r²SCAN gives B2Ir3Sm in P6/mmm a heat of formation of -0.74 eV atom⁻¹.

r²SCAN predicts that CoFe8 in R-3 has a heat of formation of -0.06 eV atom⁻¹.

r²SCAN predicts that CeGa2Pd2 in P4/nmm has a heat of formation of -0.83 eV atom⁻¹.

r2SCAN+rVV10 gives O48PdRu11 in C2 a heat of formation of -0.55 eV atom⁻¹.

r²SCAN gives Ag16Cd7CrO32Si8 in C2 a heat of formation of -1.50 eV atom⁻¹.

r²SCAN gives CaHf3N4 in R-3m a heat of formation of -1.86 eV atom⁻¹.

r²SCAN gives CuMgZr2 in P4/mmm a heat of formation of 0.00 eV atom⁻¹.

r²SCAN predicts that As12Ge8MoP4Zn7 in P1 has a heat of formation of -0.17 eV atom⁻¹.

r²SCAN gives Co2InY in Pmma a heat of formation of -0.29 eV atom⁻¹.

vdW-DF-cx gives Ba2CuRh in P63/mmc a heat of formation of -0.17 eV atom⁻¹.

HSE06 predicts that aragonite CaCO3 in Pnma has a heat of formation of -2.33 eV atom⁻¹. As measured, it has a formation enthalpy of -1207.1 kJ/mol (aragonite).

r2SCAN+rVV10 predicts that sodium cyanate (NaOCN) in R3m has a heat of formation of -1.06 eV atom⁻¹. As measured, NaOCN (R3m) has a formation enthalpy of -405 kJ/mol (298.15 K, critically evaluated thermochemical data).

r2SCAN+U predicts that NpO4Rb2 in I4/mmm has a heat of formation of -2.65 eV atom⁻¹.

HSE06 predicts that BGeLiO4 in I-4 has a heat of formation of -2.18 eV atom⁻¹.

r2SCAN+rVV10 predicts that In4Se in I4/m has a heat of formation of -0.15 eV atom⁻¹.

r²SCAN gives Co3FeS8 in R-3 a heat of formation of -0.46 eV atom⁻¹.

r²SCAN gives inverse Heusler Mn2RuSi in F-43m a heat of formation of -0.37 eV atom⁻¹.

r²SCAN predicts that MgHf3N in Pm-3m has a heat of formation of -0.70 eV atom⁻¹.

HSE06 gives CaO6SnTi2 in Amm2 a heat of formation of -2.82 eV atom⁻¹.

HSE06+D3 gives GeRbSe4Sm in P212121 a heat of formation of -1.34 eV atom⁻¹.

r²SCAN gives GeNbSc in P4/nmm a heat of formation of -0.72 eV atom⁻¹.

r²SCAN gives TaNbO4 in I41/a a heat of formation of -2.82 eV atom⁻¹.

r²SCAN gives CaCoO3 in C2/m a heat of formation of -1.99 eV atom⁻¹.

r²SCAN predicts that Ag11F72NaV12 in C2/m has a heat of formation of -2.59 eV atom⁻¹.